Task: estimate the LDA (VWN) result for Hg<sub>2</sub>Ag<sub>3</sub>Eu (Cmmm).
Answer: maximum atom-resolved spin moment 6.780 Bohr magnetons

Q: What does DFT (PBEsol) give for Ti (P6/mmm)?
A: The V/N is 16.4 Å^3/atom.
In experiments on Ti (P63/mmc), the volume is 17.66 Å³/atom (diffraction).

Q: What does GFN1-xTB (tight binding) give for SnSi<sub>5</sub> (P3m1) (lattice fixed to that of GeSi<sub>5</sub>)?
A: The elastic stiffness coefficient c<sub>44</sub> is 25.29 GPa, the Voigt-Reuss-Hill Poisson ratio ν<sub>VRH</sub> is 0.355, the polycrystalline longitudinal elastic wave velocity v<sub>l</sub> is 6.684 km s⁻¹, the isotropic aggregate V<sub>S</sub> is 3.171 km s⁻¹ and the Debye temperature from elastic constants is 377.2 K.

Task: estimate the DFT (PBE) result for theta-Al<sub>2</sub>O<sub>3</sub> (C2/m) (ε_[001] = +1%, uniaxial).
Answer: electron effective mass m* 0.37 mₑ

Task: estimate the HSE06 hybrid DFT result for hexagonal MoSi<sub>2</sub>.
Answer: computed E<sub>g</sub>^dir 1.156 eV

Q: What does DFT (PBE) give for PtCo<sub>3</sub>Si<sub>4</sub> (R3) (ε_[0001] = +1%, uniaxial)?
A: The strain averaged over the two transverse directions is -0.322 %.

Q: What does DFT (PBE) give for Na<sub>4</sub>GeCS<sub>6</sub> (Cm)?
A: The average ε<sub>∞</sub> is 3.996 and the n<sub>∞</sub> (orientational average) is 1.999.

Task: estimate the DFT (PBE) result for TaBiCa<sub>2</sub>O<sub>6</sub> (I4/m).
Answer: V/N 14.4 Å^3/atom

Q: What does DFT (PBE) give for ZrHf<sub>4</sub>CN<sub>4</sub> (R3m) (+2.4% strain along the [1-100] axis, no transverse cell relaxation)?
A: The average nearest-neighbor distance is 2.275 Å, the shortest Zr–neighbor distance in the first coordination shell is 2.315 Å and the d<sub>max</sub> from Zr to its first coordination shell is 2.403 Å.

Q: What does DFT-LDA give for VFe2Al (Fm-3m) (-4.5% uniaxial strain along [001])?
A: The lowest zone-centre optic mode frequency (negative when imaginary) is 249.1 cm-1.

Task: estimate the PBE+D3(BJ) result for TiZrS<sub>4</sub> (P-3m1).
Answer: ΔH<sub>f</sub> -1.53 eV atom⁻¹

Task: estimate the DFT (PBEsol) result for NbMoN2 (P-3m1) (-1% biaxial strain in the (10-10) plane).
Answer: density of electronic states g(E) within roughly 0.2 eV on either side of the Fermi level 0.376 states/eV per atom, ⟨v<sub>F</sub>⟩ 6.180 10⁵ m/s, strain-induced change in total energy 4.891 meV/atom and average of the two in-plane principal stresses (tension taken as positive) -7.431 GPa

Q: What does DFT (PBE) give for TaNb3Co8 (P-4m2) (-3% biaxial strain in the (001) plane, other dimensions held)?
A: The density of electronic states g(E) within roughly 0.4 eV on either side of the Fermi level is 1.325 states/eV per atom, the strain-induced change in total energy is 40.00 meV/atom and the average of the two in-plane principal stresses (tension taken as positive) is -19.19 GPa.

Task: estimate the HSE06@PBE result for GaCsS<sub>2</sub>-mC16 ((001) biaxial strain, ε<sub>∥</sub> = +2.4%, ε<sub>⊥</sub> = 0).
Answer: computed E<sub>g</sub>^dir 3.924 eV

Q: What does DFT (PBEsol) give for PtLi<sub>2</sub>H<sub>4</sub> (I4/mmm)?
A: The electron effective mass m* is 0.35 mₑ.

Task: estimate the PET-OMat-S (machine-learned potential) result for alpha-GaF<sub>3</sub>.
Answer: V/N 12.5 Å^3/atom
As measured, it has a volume of 11.77 Å³/atom (293 K, diffraction).